{"formula": "Al2BiLaO6", "sg": "#155", "case": "-4.5% (0001) biaxial strain", "xc": "HSE06@PBE", "theoretical E_g [eV]": 4.0}
{"formula": "Al2InSb3", "sg": "#44", "xc": "HSE06@PBE", "theoretical E_g [eV]": 1.5}
{"formula": "Mg3CdF8", "sg": "C2/m", "xc": "LAK", "theoretical E_g [eV]": 6.1}
{"formula": "ordered Sn0.5Ge0.5", "sg": "#44", "xc": "SCAN", "theoretical E_g [eV]": 0.0}
{"formula": "NiPtSi", "sg": "#216", "case": "+3% (110) biaxial strain", "measured": "unstrained NiPtSi (P-62m): band gap 0 eV (metallic, no gap)", "xc": "revPBE", "theoretical E_g [eV]": 0.0}
{"formula": "GeBi3SbTe7", "sg": "P3m1", "xc": "hybrid DFT (HSE06)", "theoretical E_g [eV]": 0.6}
{"formula": "BiSb3Te6", "sg": "#160", "case": "+1.5% (0001) biaxial strain", "measured": "unstrained BiSb3Te6 (alloy, R-3m): band gap 0.17 eV (FTIR absorption edge)", "xc": "PBE+D3(BJ)", "theoretical E_g [eV]": 0.0}
{"formula": "ordered In0.8Ga0.2Sb0.6P0.4", "sg": "#44", "xc": "PBE+D3(BJ)", "theoretical E_g [eV]": 0.0}
{"formula": "Ge2SbAsS5", "sg": "#156", "xc": "DFT-LDA", "theoretical E_g [eV]": 0.5}
{"formula": "AlIn3Sb2N2", "sg": "Cmm2", "case": "at 3 GPa", "xc": "hybrid DFT (HSE06)", "theoretical E_g [eV]": 0.0}
{"formula": "B1 InN", "measured": "InN (phase not stated): band gap 0.7 eV (298 K, low doping, approximate)", "xc": "PBEsol+SOC", "theoretical E_g [eV]": 0.0}
{"formula": "tetragonal SiS2", "case": "-3% uniaxial deformation along [100]", "xc": "DFT (r2SCAN)", "theoretical E_g [eV]": 3.4}
{"formula": "ZnCo", "sg": "#187", "xc": "SCAN", "theoretical E_g [eV]": 0.0}
{"formula": "Ga3InN3As", "sg": "#156", "xc": "r2SCAN+rVV10", "theoretical E_g [eV]": 0.0}
{"formula": "PtSnS4", "sg": "#10", "case": "+1% (100) biaxial strain", "xc": "GW (G0W0 from PBE)", "theoretical E_g [eV]": 1.2}
{"formula": "zinc-blende MnN", "sg": "F-43m", "case": "+1% biaxial strain in the (110) plane", "xc": "DFT (r2SCAN)", "theoretical E_g [eV]": 0.2}